{"compound": "indium phosphide InP", "space_group": "Pa-3", "method": "r2SCAN", "average volume per atom [Å³/atom]": 24, "measured": "InP (F-43m): volume 25.03 Å³/atom (diffraction)"}
{"compound": "indium gallium aluminum nitride In2Ga3Al3N8", "space_group": "Pm", "system": "ε_biax = -0.5% in the (100) plane", "method": "PBEsol", "remark": "doubtful", "hole effective mass mh* harmonically averaged over directions [mₑ]": 0.542}
{"compound": "Al2GeSiO7", "space_group": "Cm", "method": "MACE-MPA-0 (machine-learned potential)", "GH [GPa]": 79.06, "VRH Young's modulus [GPa]": 203.8, "ν_VRH": 0.289, "speed of sound (longitudinal, polycrystalline) [km/s]": 8.445, "isotropic aggregate VS [km/s]": 4.601, "elastic-constant Debye temperature TD [K]": 691.7}
{"compound": "Ti3Co3Ge2Si", "space_group": "P-6", "system": "+2% biaxial strain in the (0001) plane", "method": "PET-MAD-S 1.6 (machine-learned potential)", "average volume per atom [Å³/atom]": 13}
{"compound": "iridium manganese nitride Ir3MnN", "space_group": "Pm-3m", "method": "MS2", "remark": "not the ground state", "calculated band-gap energy [eV]": 0.0}
{"compound": "zirconium titanium nitride ZrTi2N3", "space_group": "Immm", "system": "ε_biax = +1% in the (010) plane", "method": "PBEsol", "DOS within ~0.2 eV of EF [states/eV per atom]": 0.429}
{"compound": "Cd2SeTe", "space_group": "R3m", "method": "PBEsol", "average volume per atom [Å³/atom]": 31}
{"compound": "scandium vanadium aluminum arsenide ScVAlAs", "space_group": "Pm", "system": "strained +1.12% in shear between [100] and [010]", "method": "PET-OMat-S (machine-learned potential)", "elastic strain energy [meV atom⁻¹]": 0.339, "shearing stress [GPa]": 0.570}
{"compound": "Na2PO8Cl", "space_group": "P3", "system": "ε_[0001] = +1.5%, uniaxial", "method": "PBEsol", "lattice parameter a [Å]": 5.840, "lattice parameter c [Å]": 10.45, "ρ [g/cm³]": 1.293, "avg. NN distance rNN [Å]": 1.616, "minimum distance from Cl to its nearest neighbors [Å]": 1.454, "maximum distance from Cl to its first-shell neighbors [Å]": 1.455}
{"compound": "HfZrZn6", "space_group": "I4mm", "method": "PET-OMat-S (machine-learned potential)", "GH [GPa]": 44.30, "VRH Young's modulus [GPa]": 114.7, "C11 [GPa]": 153.3, "C12 [GPa]": 48.91, "C13 [GPa]": 79.96, "C33 [GPa]": 113.5}
{"compound": "ordered TaSe1.5Te0.5", "space_group": "P3m1", "method": "PBE", "DOS within ~0.4 eV of EF [states/eV per atom]": 0.575}
{"compound": "ReSnSeTe3", "space_group": "P3m1", "method": "rev-vdW-DF2", "ρ [g/cm³]": 7.818, "avg. NN distance rNN [Å]": 2.808, "lattice parameter a [Å]": 3.684, "lattice parameter c [Å]": 13.86, "average Re-site bond length (6 nearest neighbors) [Å]": 2.714}
{"compound": "GaSBr", "space_group": "Pmmn", "method": "revPBE+D3", "remark": "doubtful", "average electron effective mass [mₑ]": 0.49}
{"compound": "magnesium zinc oxide MgZn2O3", "space_group": "Cc", "system": "ε_[001] = -4.5%, uniaxial", "method": "PBEsol", "average electron effective mass [mₑ]": 0.24}
{"compound": "CuBiSeO", "space_group": "P4/nmm", "method": "PBE", "lattice parameter a [Å]": 3.949, "lattice parameter c [Å]": 9.081, "ρ [g/cm³]": 8.617, "avg. NN distance rNN [Å]": 2.437, "minimum distance from Se to its nearest neighbors [Å]": 2.525, "maximum distance from Se to its first-shell neighbors [Å]": 2.525, "measured": "a = 3.928, c = 8.931 Å (tetragonal layered, LaFeAsO-type, 298 K, powder XRD), density 8.9 g/cm³ (ZrCuSiAs type, 298 K, theoretical density from lattice parameters)"}
{"compound": "Ta3NbS7Se", "space_group": "P3m1", "method": "PBE", "remark": "doubtful", "DOS within ~0.4 eV of EF [states/eV per atom]": 0.645}
{"compound": "Na2SO4-V", "method": "PBEsol", "average volume per atom [Å³/atom]": 13, "measured": "volume 12.67 Å³/atom (diffraction)"}
{"compound": "NbMo intermetallic", "space_group": "Cmmm", "system": "ε_biax = -1% in the (001) plane", "method": "LDA", "maximum distance from Nb to its first-shell neighbors [Å]": 2.748, "out-of-plane strain ε⊥ for the (001) orientation [%]": 0.994}
{"compound": "lead cobalt rhodium oxide Pb3CoRhO6", "space_group": "C2/c", "method": "PBE+U", "highest spin moment of any atom [Bohr magnetons]": 2.590}
{"compound": "vanadium tungsten oxide VWO5", "space_group": "I4mm", "system": "7.5 GPa", "method": "PBEsol", "calculated band-gap energy [eV]": 0.0}
{"compound": "indium gallium aluminum nitride InGaAlN3", "space_group": "P3m1", "method": "LDA", "average electron effective mass [mₑ]": 0.15}
{"compound": "TeMoO6", "space_group": "Pmm2", "method": "PBE", "average volume per atom [Å³/atom]": 14}
{"compound": "Ru2NiAl", "space_group": "Fm-3m", "system": "at 6 GPa", "method": "PBEsol", "average volume per atom [Å³/atom]": 12}
{"compound": "orthorhombic CoMnSi", "method": "PBE", "average volume per atom [Å³/atom]": 12, "measured": "volume 12.27 Å³/atom (diffraction)"}